{"formula": "Si2TeS", "sg": "Cc", "case": "temperature: 300", "xc": "r2SCAN+rVV10", "lattice thermal conductivity in its best direction at 300 K by the Boltzmann equation in r2SCAN [W/(m K)]": 6.02, "mean lattice thermal conductivity with one isotope of each element at 300 K by the Boltzmann equation in r2SCAN [W/(m K)]": 4.01, "share of the heat-carrying phonons' scattering that is by four-phonon collisions at 300 K by the Boltzmann equation in r2SCAN [%]": 10.8, "free path beyond which half of the heat is carried at 300 K by the Boltzmann equation in r2SCAN [nm]": 14.5, "lattice thermal conductivity along a at 300 K by the Boltzmann equation in r2SCAN [W/(m K)]": 6.02, "lattice thermal conductivity along b at 300 K by the Boltzmann equation in r2SCAN [W/(m K)]": 5.13}
{"formula": "MoWSe2S2", "sg": "P-6m2, no. 187", "case": "carriers: electrons, per-atom: 0.05", "xc": "DFT-r2SCAN", "superconducting temperature with 0.05 electrons per atom in r2SCAN [K]": 15.2, "superconducting temperature by anisotropic theory with 0.05 electrons per atom in r2SCAN [K]": 15.1, "electron-phonon coupling λ with 0.05 electrons per atom in r2SCAN": 1.55, "logarithmic mean energy of the phonons that couple with 0.05 electrons per atom in r2SCAN [meV]": 10.3}
{"formula": "Ti6Si2B", "sg": "P-62m, no. 189", "xc": "DFT-r2SCAN", "resistivity at 300 K [μΩ cm]": 28.1}
{"formula": "Ga2Se5", "sg": "I4/m, no. 87", "xc": "vdW-DF-cx", "volume [Å³/atom]": 23.9}
{"formula": "Nb2Ti", "sg": "P-3m1, no. 164", "case": "non-spin-polarized", "xc": "r2SCAN+rVV10", "density [g/cm³]": 7.37, "cohesive energy [eV/atom]": 6.11, "states at Fermi level [per eV per atom]": 1.838}
{"formula": "Hf2TiPt3Zn3", "sg": "Cmcm", "xc": "DFT-r2SCAN", "formation energy [eV/atom]": -0.86}
{"formula": "GaLiGe2N4", "sg": "I-42m, no. 121", "xc": "DFT-r2SCAN", "Debye mean of the sound speeds [km/s]": 4.83, "highest sound speed in any direction [km/s]": 8.42, "lowest sound speed in any direction [km/s]": 3.05, "acoustic impedance of a polycrystal [MRayl]": 40.6, "least lattice thermal conductivity at 300 K by Cahill's model [W/(m K)]": 1.43}
{"formula": "Rh3Fe8Mn", "sg": "Pmmm, no. 47", "case": "(111) surface", "xc": "DFT-r2SCAN", "work function [eV]": 4.01}
{"formula": "zircon-type yttrium orthoarsenate", "case": "temperature: 300", "xc": "DFT-r2SCAN", "lattice thermal conductivity in its best direction at 300 K by the Boltzmann equation in r2SCAN [W/(m K)]": 17.96, "mean lattice thermal conductivity with one isotope of each element at 300 K by the Boltzmann equation in r2SCAN [W/(m K)]": 13.39, "share of the heat-carrying phonons' scattering that is by four-phonon collisions at 300 K by the Boltzmann equation in r2SCAN [%]": 5.9, "free path beyond which half of the heat is carried at 300 K by the Boltzmann equation in r2SCAN [nm]": 36.8, "lattice thermal conductivity along a at 300 K by the Boltzmann equation in r2SCAN [W/(m K)]": 11.08, "lattice thermal conductivity along b at 300 K by the Boltzmann equation in r2SCAN [W/(m K)]": 11.08}
{"formula": "Nb3ZrO6", "sg": "P6_322, no. 182", "case": "(10-10) surface", "xc": "DFT-r2SCAN", "work function [eV]": 3.22}
{"formula": "Ba3GeO4", "sg": "Pmn2_1, no. 31", "xc": "DFT-HSE06", "magnetic moment [μB/atom]": 0.00}
{"formula": "Os2NBr8", "sg": "C2/m", "xc": "rev-vdW-DF2", "volume [Å³/atom]": 29.1}
{"formula": "CoBiTe", "sg": "P2_13, no. 198", "case": "(211) surface, non-spin-polarized", "xc": "r2SCAN+rVV10", "remark": "may be polar", "surface energy [J/m2]": 1.05}
{"formula": "Ti6Al2N9H2", "sg": "P-3m1, no. 164", "xc": "DFT-r2SCAN", "volume [Å³/atom]": 9.5}
{"formula": "ZnSb2O6", "sg": "P-31m", "xc": "DFT-HSE06", "computed least direct gap [eV]": 3.60, "computed band gap with spin-orbit coupling [eV]": 3.47, "lab value": "ZnSb2O6 (P42/mnm): band gap = 3.31 eV (single crystal, 295 K, UV-vis absorption edge), band gap = 3.35 eV (powder, UV-vis diffuse reflectance)"}
{"formula": "magnesium cobaltite (MgCo2O4)", "sg": "Fd-3m, no. 227", "case": "temperature: 300", "xc": "Boltzmann equation in PET-MAD, on a structure that the potential relaxed and DFT didn't", "share of the lattice thermal conductivity that is tunnelling between modes at 300 K by the Boltzmann equation in a learned potential [%]": 1.50, "share of the heat-carrying phonons' scattering that is by four-phonon collisions at 300 K by the Boltzmann equation in a learned potential [%]": 2.6, "free path beyond which half of the heat is carried at 300 K by the Boltzmann equation in a learned potential [nm]": 198.1, "lattice thermal conductivity along a at 300 K by the Boltzmann equation in a learned potential [W/(m K)]": 73.32, "lattice thermal conductivity along b at 300 K by the Boltzmann equation in a learned potential [W/(m K)]": 73.32, "lattice thermal conductivity along c at 300 K by the Boltzmann equation in a learned potential [W/(m K)]": 73.32}